Simulation summary

PBE+D3(BJ) run on HfSSe [P21/m], -0.8% uniaxial strain along [001] (remark: without LO-TO splitting) finished: top zone-centre optical mode = 313 cm-1
DFT-PBEsol run on antifluorite K2Se finished: length of lattice vector a = 7.619 Å, ρ_calc = 2.361 g/cc, average nearest-neighbour interatomic distance = 3.299 Å, minimum first-shell distance around Se = 3.299 Å, first-shell Se bond distance (max.) = 3.299 Å; vs measured: a = 7.676 Å (antifluorite), density 2.29 g/cm³
PET-OMat-S (machine-learned potential) run on BaPd2Bi2 [P4/mmm, tetragonal] finished: lowest Γ-point phonon frequency excluding acoustic modes (imaginary reported as negative) = 11.91 cm-1
DFT-PBE run on VMnNiSi [F-43m, cubic], pressure: 16 GPa finished: average volume per atom = 11 A^3/atom
PET-OMAD-S (machine-learned potential) run on ordered Ge0.75Si0.25 [P3m1, trigonal], applied [1-100]–[0001] shear of +5.4% (remark: without LO-TO splitting) finished: top zone-centre optical mode = 389 cm-1
PBE+D3(BJ) run on ordered W0.25Mo0.75S2 [P-6m2, hexagonal] finished: average electron effective mass = 0.58 m0
GFN1-xTB (tight binding) run on B4As3Sb [Cm, monoclinic], -2% (001) biaxial strain finished: E(ε) − E(0) = 11.83 meV atom⁻¹, half-trace of the in-plane stress tensor (compression negative) = -7.080 GPa
PET-OMat-S (machine-learned potential) run on CoPd2Au2Cu [Pm], +2% biaxial strain in the (001) plane finished: average volume per atom = 15 A^3/atom
r2SCAN+SOC run on HfOsSi [P-62m, hexagonal] (remark: doubtful: the average over energy may be far from the value at the Fermi level itself, and can even change the other way) finished: near-Fermi-level density of states (DOS, window half-width ≈ 0.2 eV) = 0.416 states/eV per atom
RPBE run on tetragonal perovskite SrRuO3 [I4/mcm, tetragonal] finished: average volume per atom = 13 A^3/atom; vs measured: SrRuO3 (Pnma): volume 12.08 Å³/atom (diffraction)
DFT-PBEsol run on MgFeF4 [Cmmm, orthorhombic], -2.25% [001] uniaxial strain, lateral dimensions fixed (remark: doubtful) finished: lowest Γ-point phonon frequency excluding acoustic modes (imaginary reported as negative) = -58.44 cm-1
rigid-ion Morse (force field) run on MgZn2O3 [P3m1, trigonal], +1.2% (0001) biaxial strain finished: average volume per atom = 12 A^3/atom